First-principles data

formula & space group & case & functional & remark & result & measured \\
\hline
Sr$_{4}$Ca$_{4}$Ti$_{3}$Ge$_{5}$O$_{24}$ & P1, No. 1 & - & HSE06 & - & theoretical energy gap 4.38 eV & - \\
Ni2Pd3 & C2/m & - & r2SCAN & - & cell volume per atom 13.4 Å³/atom & - \\
Tc$_{4}$Os$_{3}$Al & P$\bar{6}$m2, No. 187 & - & r2SCAN & - & total magnetic moment per atom 0.00 μB/atom & - \\
Na$_{3}$CoO$_{4}$ & Pmn2$_{1}$, No. 31 & - & r²SCAN+U & - & incompressibility 44 GPa & - \\
CrFe$_{3}$As$_{3}$ & P2$_{1}$/m, No. 11 & - & r²SCAN+rVV10 & the magnetic order is undecided & total magnetic moment per atom 1.58 μB/atom & - \\
Hf$_{3}$GeC$_{2}$ (0001) & P6$_{3}$/mmc, No. 194 & - & r2SCAN & - & surface energy 2.36 J/m^2 & - \\
V5Mn2Zn3 & C2/m & no spin & r2SCAN & - & E$_{f}$ 0.09 eV/atom & - \\
BaV$_{3}$NS$_{4}$ & P2$_{1}$, No. 4 & - & r2SCAN & - & largest local moment 1.45 μ_B; net magnetization 0.00 T; min(E$_{non}$-FM) − E$_{FM}$ -29 meV per magnetic atom & - \\
TeO2F2 & P21/c & - & r²SCAN+rVV10 & - & degree of cancellation of the positive thermal expansivity contribution by negative-γ phonon modes at T = 300 K (r2SCAN meta-GGA) 0.00 %; lowest linear thermal expansion coefficient in any direction at 300 K (r2SCAN) 2.3 ppm/°C; highest linear thermal expansivity over all directions at 300 K from r2SCAN 35.4 ppm/°C & - \\
Zn$_{3}$AlCrN$_{4}$ & P1, No. 1 & - & r2SCAN & - & crystal density 5.27 g cm⁻³; energy relative to competing phases 63 meV atom⁻¹; crystal binding energy relative to isolated atoms 3.93 eV/atom; DOS(E$_{F}$) 0.10 per eV per atom & - \\
Sb$_{4}$As$_{2}$Te$_{3}$ & P$\bar{1}$, No. 2 & - & r²SCAN+rVV10 & - & E$_{f}$ -0.06 eV/atom & - \\
MgHgZn$_{2}$S$_{4}$ & I$\bar{4}$, No. 82 & - & r2SCAN & - & crystal density 4.61 g cm⁻³; energy relative to competing phases 24 meV atom⁻¹; crystal binding energy relative to isolated atoms 3.06 eV/atom & - \\
Ca$_{3}$GeS$_{5}$ & Cmc2$_{1}$, No. 36 & - & r2SCAN & - & theoretical energy gap 0.64 eV & - \\
B$_{6}$As & Cmcm, No. 63 & - & HSE06 & - & theoretical minimum direct energy gap 3.74 eV & B6As (R-3m): smallest direct gap = 3.46 eV (film, room-temperature spectroscopic ellipsometry) \\
CoTi$_{2}$WN$_{5}$ & C2/m, No. 12 & - & r2SCAN & the magnetic order is undecided & total magnetic moment per atom 0.07 μB/atom & - \\
SnSiF & P2/c, No. 13 & - & r²SCAN+rVV10 & - & total magnetic moment per atom 0.00 μB/atom & - \\